{"formula": "HfSTe", "sg": "R-3m", "case": "at 4 GPa", "xc": "SCAN+rVV10", "D(E) averaged from about 0.2 eV below to about 0.2 eV above EF [states/eV per atom]": 0.215}
{"formula": "ordered GeSe₀.₅Te₀.₅", "sg": "Pmn2₁", "xc": "B1WC", "theoretical energy band gap [eV]": 1.0}
{"formula": "C₄H₂₀B₄Cl₂N₂O₆", "sg": "P1̄", "case": "at p = 1 GPa", "xc": "MACE-MPA-0+D3(BJ) (machine-learned potential)", "volume per atom [A^3/atom]": 9}
{"formula": "PbU", "sg": "Pm3̄m", "xc": "WC", "D(E) averaged from about 0.2 eV below to about 0.2 eV above EF [states/eV per atom]": 2.341, "avg. Fermi velocity vF [10⁵ m/s]": 1.527, "spin polarization P close to the Fermi level [%]": 69.05, "maximum local spin moment [Bohr magnetons]": 2.545}
{"formula": "ordered MnHgSe₀.₅Te₁.₅", "sg": "Cm", "xc": "DFT-r2SCAN", "D(E) averaged from about 0.2 eV below to about 0.2 eV above EF [states/eV per atom]": 0.046, "spin polarization P close to the Fermi level [%]": 64.19, "maximum local spin moment [Bohr magnetons]": 4.421}
{"formula": "AgF₂Li", "sg": "Pmma", "xc": "DFT-HSE06", "theoretical minimum direct band gap [eV]": 2.487}
{"formula": "MoP", "sg": "P6̄m2", "case": "(112̄0) in-plane biaxial strain of -2%", "xc": "DFT-PBEsol", "volume per atom [A^3/atom]": 14, "measured": "unstrained MoP (P-6m2): volume 14.35 Å³/atom (diffraction)"}
{"formula": "Mo₂ReS₈V", "sg": "Imm2", "case": "(010) in-plane biaxial strain of -1.2%", "xc": "r2SCAN+D3(BJ)", "first-shell Re bond distance (max.) [angstrom]": 2.366, "strain component in the direction normal to (010) [%]": 0.474}
{"formula": "HfSi₄WZr₂", "sg": "Pmm2", "xc": "DFT (LDA)", "D(E) averaged from about 0.2 eV below to about 0.2 eV above EF [states/eV per atom]": 0.518}
{"formula": "CoCs₂I₆Li", "sg": "P3̄m1", "xc": "PET-OMat-S (machine-learned potential)", "bulk modulus K [GPa]": 7}
{"formula": "CoPtPdSi3", "sg": "P4mm", "case": "at 20 GPa", "xc": "DFT-PBEsol", "volume per atom [A^3/atom]": 12}
{"formula": "Co₃Fe₄Ni", "sg": "I4/mmm", "case": "in the Fe₄Ir₃Ni lattice", "xc": "DFT-PBEsol", "average nearest-neighbor distance ⟨dNN⟩ [angstrom]": 2.568, "Co-site bond length averaged over the 12 nearest neighbours [angstrom]": 2.580}